Computed values

[DFT (PBEsol)] Rb2O (rubidium monoxide) (P-3m1, #164): total energy with respect to the Fm-3m structure = 19.43 meV per atom
[HSE06 hybrid DFT] Mo3Ag2Cu3 (Amm2): calculated band gap = 0.00 eV
[DFT (PBEsol)] Be2CdHgSe4 (I-4, #82): lowest zone-center optical phonon frequency (negative if imaginary) = 46.24 cm⁻¹, mean electronic dielectric constant ε∞ = 7.972, zero-frequency electronic refractive index (directional average) = 2.823
[optB86b-vdW] Pd6Ag2B (Fm-3m) (remark: doubtful): average DOS within approximately ±0.2 eV of the Fermi level = 0.418 states/eV per atom
[HSEsol] EuGe2-type barium disilicide, +1.5% biaxial strain in the (10-10) plane: lowest zone-center optical phonon frequency (negative if imaginary) = 138.9 cm⁻¹
[SOGGA11-X] Al2Se5 (I4/m, #87), +1% uniaxial strain along [100]: calculated band gap = 3.88 eV
[DFT (PBEsol)] RbPbIrH6 (P3m1, #156): ΘD (elastic) = 170.2 K
[DFT (PBEsol)] HgZn4S5 (I-4): C13 = 62.85 GPa, C33 = 99.57 GPa, C44 = 42.37 GPa, ν_VRH = 0.323, polycrystalline longitudinal sound velocity = 4.745 km/s, transverse elastic wave velocity in the polycrystal = 2.427 km/s
[DFT (PBEsol)] CaMg2Se3 (Immm, #71): calculated band gap = 2.18 eV
[DFT (PBEsol)] Ge5S4Se (C2/m, #12): average distance from the Ge site to its 6 nearest neighbors = 2.693 Å
[HSE06 hybrid DFT] Hf3N4 (C2/m): calculated smallest direct gap = 1.939 eV [experiment: Hf3N4 (I-43d): band gap 1.8 eV (at an unstated temperature, by x-ray absorption and emission)]
[HSE06 hybrid DFT] parascandolaite (potassium magnesium trifluoride), +1.12% shear strain between [001] and [110]: calculated band gap = 9.46 eV
[DFT (PBEsol)] KGaSe2 (C2/c, #15), +2.4% biaxial strain in the (001) plane, other dimensions held: static εr = 9.1
[HSE03] Rb2V2BrCl5 (Amm2, #38) (remark: not the ground state; doubtful: it relaxed to a cell whose proportions differ from the given one's by over 8%): atomic volume = 28.4 Å³ per atom
[HSE06 hybrid DFT] Ta3NbRu2 (Amm2, #38): calculated band gap = 0.00 eV
[PBEsol on HSE06 bands with spin–orbit coupling] MgCdS2 (P3m1), -1% uniaxial strain along [1-100]: directionally averaged electron mobility at room temperature = 263.2 cm²/(V s), μn (∥ stress, 300 K) = 270.1 cm²/(V s), mean electron mobility transverse to the applied stress at room temperature = 259.8 cm²/(V s), hole mobility μh at room temperature (averaged over directions) = 21.16 cm²/(V s), longitudinal hole mobility μh (along the stress, T = 300 K) = 38.55 cm²/(V s), average hole mobility perpendicular to the stress at room temperature = 12.46 cm²/(V s)
[HSE06 hybrid DFT] SrBi5 (C2/m, #12): average DOS within approximately ±0.4 eV of the Fermi level = 0.435 states/eV per atom
[rev-vdW-DF2] PdTe2 (P-3m1), +1% uniaxial strain along [11-20]: atomic volume = 25.9 Å³ per atom [experiment: unstrained PdTe2 (P-3m1): volume 23.90 Å³/atom (113 K, diffraction)]
[r2SCAN meta-GGA] MnTiF6 (manganese(II) hexafluorotitanate) (Fm-3m, #225), +2% uniaxial strain along [111], other dimensions held: calculated band gap = 1.87 eV
[HSE12s] antifluorite magnesium silicide, at 6 GPa: calculated smallest direct gap = 2.701 eV [experiment: Mg2Si (Fm-3m) at ambient pressure: smallest direct gap 2.17 eV]
[r2SCAN meta-GGA] ZrNi2Cu (I4/mmm): density ρ = 8.510 g/cm³, average nearest-neighbour interatomic distance = 2.639 Å, unit-cell parameter a = 3.817 Å, length of lattice vector c = 7.292 Å, average distance from the Zr site to its 12 nearest neighbors = 2.659 Å
[r2SCAN meta-GGA] BaZnS2O8 (R-3): E_f = -2.00 eV atom⁻¹
[DFT (PBEsol)] Zn7Se6Te (Imm2, #44): atomic volume = 23.1 Å³ per atom
[HSE06 hybrid DFT] SrCO3 (strontium carbonate) (R3m, #160): calculated band gap = 6.26 eV
[HISS] CrB-type zirconium monosilicide, +2% biaxial strain in the (010) plane: atomic volume = 17.9 Å³ per atom [experiment: unstrained ZrSi (Cmcm): volume 17.49 Å³/atom (diffraction)]
[HSE06 hybrid DFT] Mo4SnPN2 (P-6m2) (remark: without LO-TO splitting): highest Γ-point phonon frequency = 667 cm⁻¹
[r2SCANh+SOC] Cd4ZnTe5 (R3m, #160): atomic volume = 33.7 Å³ per atom
[WC] Hg2GeTe4 (I-4, #82) (remark: doubtful: it includes the strain energy of another functional's geometry): E_f = -0.09 eV atom⁻¹
[HSE06 hybrid DFT] La2Se3 (P21/m): calculated smallest direct gap = 2.233 eV [experiment: La2Se3 (I-43d): band gap 2.3 eV]
[HISS] wurtzite beryllia (P63mc, #186): calculated smallest direct gap = 10.85 eV [experiment: band gap 10.5 eV (wurtzite, approximate value)]
[optB88-vdW] Ba2CaH6 (Fm-3m, #225): C44 = 15.74 GPa, ν_VRH = 0.215, polycrystalline longitudinal sound velocity = 3.940 km/s, transverse elastic wave velocity in the polycrystal = 2.375 km/s, ΘD (elastic) = 304.4 K
[r2SCAN meta-GGA] Y2CuAg (Amm2, #38): atomic volume = 23.2 Å³ per atom